How well do first-principles methods describe delafossite AgAlO2 (R-3m)?

Lattice constant c: calculated: r2SCAN 18.38 Å; PBEsol 18.27 Å; PBE 18.52 Å; LDA 18.1 Å; HSE06 18.33 Å | expt.: 18.316 Å (3-layer polytype, powder XRD); 18.27 Å
Band gap: calculated: LDA (VWN) 1.45 eV; HSE06 2.83 eV; HSE06@PBE 2.82 eV; PBE 1.40 eV; GW (G0W0@PBEsol) 1.80 eV; r2SCAN 1.86 eV; vdW-DF2 1.28 eV; GW (G0W0@r²SCAN) 2.95 eV; TM 1.52 eV; LDA 1.48 eV; SOGGA11 1.50 eV; PBE+D3 1.43 eV; mBJ 2.28 eV; PBEsol 1.50 eV | expt.: 3.6 eV (optical gap, powder, diffuse reflectance); 3.2 eV (3-layer polytype, powder, diffuse reflectance)
Lattice constant a: calculated: HSE06 2.888 Å; r2SCAN 2.879 Å; LDA 2.855 Å; PBE 2.917 Å; PBEsol 2.882 Å | expt.: 2.887 Å (3-layer polytype, powder XRD); 2.89 Å (3-layer polytype, powder)